First-principles data

Q: What does DFT (PBEsol) give for orthorhombic VRe (space group Imma)?
A: The density of electronic states g(E) within roughly 0.2 eV on either side of the Fermi level is 0.541 states/eV per atom, the ⟨vF⟩ is 5.703 10⁵ m/s, the modulus of rigidity (Hill average) is 150.3 GPa, the VRH Young's modulus is 387.1 GPa, the Poisson's ratio (Hill) is 0.287 and the polycrystalline longitudinal sound velocity is 5.903 km/s.

Task: estimate the DFT (PBEsol) result for monoclinic MnCo6 (space group C2/m) (remark: doubtful).
Answer: density of electronic states g(E) within roughly 0.2 eV on either side of the Fermi level 1.436 states/eV per atom, spin polarisation in the vicinity of the Fermi level -29.58 % and largest atomic spin magnetic moment 1.584 μ_B

Q: What does r2SCAN meta-GGA give for ZrSnSi2O8 (space group I-4) (+3% biaxial strain in the (001) plane)?
A: The lattice strain perpendicular to the (001) planes is -2.979 %.

Task: estimate the SCAN result for tetragonal SiGeS4 (space group I-4) (ε_biax = -1% in the (100) plane) (remark: doubtful).
Answer: directional harmonic mean hole mass ⟨1/mh*⟩⁻¹ 1.193 m_0

Task: estimate the WC result for tetragonal IrAl8 (space group I4/mmm).
Answer: density of electronic states g(E) within roughly 0.2 eV on either side of the Fermi level 0.443 states/eV per atom

Q: What does SevenNet-0 (machine-learned potential) give for rhombohedral Cd5Se4Te (space group R3m)?
A: The single-crystal elastic constant C44 is 10.33 GPa, the Poisson's ratio (Hill) is 0.371, the polycrystalline longitudinal sound velocity is 3.266 km/s, the shear sound speed (polycrystalline) is 1.479 km/s and the Debye temperature derived from elastic moduli is 157.8 K.

Q: What does HSE06 hybrid DFT give for Ba2LaSbO6 (space group P4/mmm) (on the lattice of Ba2TlSbO6)?
A: The computed Eg is 0.0 eV.

Task: estimate the HSE06 hybrid DFT result for TaCrAl6 (space group P4/mmm).
Answer: computed Eg 0.0 eV

Task: estimate the MS-PBEl result for tetragonal Ti4FeRh (space group P4/mmm) (-1% strain applied along the [110] axis).
Answer: cell volume per atom 15 Å^3/atom

Task: estimate the WC result for Na2CAs2 (space group I4/mmm).
Answer: cell volume per atom 32 Å^3/atom

Task: estimate the optB88-vdW result for ZnSnS (space group Cmcm) (at 1 GPa).
Answer: computed Eg 0.0 eV

Q: What does HSE06@PBE give for monoclinic Zn2InAl3O8 (space group Cm)?
A: The computed Eg is 4.2 eV.

Task: estimate the DFT-LDA result for monoclinic RbKAuP (space group P2_1/m) (remark: doubtful: it includes the strain energy of another functional's geometry).
Answer: ΔEf -0.5 eV/atom

Task: estimate the r2SCAN+D3(BJ)-ATM+SOC result for rhombohedral YPd4Cu2Si (space group R-3m) (ε_biax = -0.75% in the (0001) plane).
Answer: cell volume per atom 15 Å^3/atom

Q: What does r2SCAN meta-GGA give for cubic RbKNaCuF6 (space group F-43m)?
A: The a-axis lattice constant is 8.266 Å, the density ρ is 3.823 g/cm^3 and the average nearest-neighbor distance is 2.139 Å.

Q: What does HSE06 hybrid DFT give for hexagonal HfZrSbP (space group P-6m2) (remark: without LO-TO splitting)?
A: The highest phonon wavenumber at q = 0 (without LO–TO splitting) is 383 cm-1.

Q: What does RPA@PBEsol give for MnCo2Al (space group Fm-3m) (remark: doubtful: it includes the strain energy of another functional's geometry)?
A: The ΔEf is -0.3 eV/atom.
In experiments on MnCo2Al (alloy, Pm-3m), the formation enthalpy is -110.4 kJ/mol, or -0.2861 eV/atom (298 K, high-temperature direct synthesis calorimetry).

Q: What does PET-OMAD-S+D3(BJ) (machine-learned potential) give for triclinic C16H4Cl4N4 (space group P-1)?
A: The ΔEf is 0.1 eV/atom.

Q: What does evGW0@r2SCAN give for Li2TiF6 (space group P42/mnm)?
A: The computed Eg is 9.5 eV.

Task: estimate the DFT (PBEsol) result for rhombohedral Sb6TeO12 (space group R-3).
Answer: K0 32 GPa

Q: What does GW (G0W0@PBEsol) give for SrSi4O9 (space group P-6c2) (on the lattice of BaSi4O9)?
A: The computed minimum direct band gap is 6.943 eV.

Q: What does DFT (PBEsol) give for orthorhombic RbTl3I4 (space group Cmmm) (remark: doubtful)?
A: The directional harmonic mean hole mass ⟨1/mh*⟩⁻¹ is 0.352 m_0.

Task: estimate the PET-OMAD-S (machine-learned potential) result for hexagonal NbRh3 (space group P6_3/mmc).
Answer: ΔEf -0.6 eV/atom

Task: estimate the CHGNet 0.3.0+D3(BJ) (machine-learned potential) result for cubic AlN (aluminium nitride) (space group Fm-3m) (-0.75% strain applied along the [001] axis).
Answer: E_strained − E_unstrained 0.510 meV/atom and σ_uniaxial (tensile > 0) -2.788 GPa